Simulation summary

LaCu2 [P6/mmm] was studied in DFT-r2SCAN, where its cell volume per atom equals 20.6 Å³ per atom. In experiments on it, the volume is 20.76 Å³/atom (diffraction).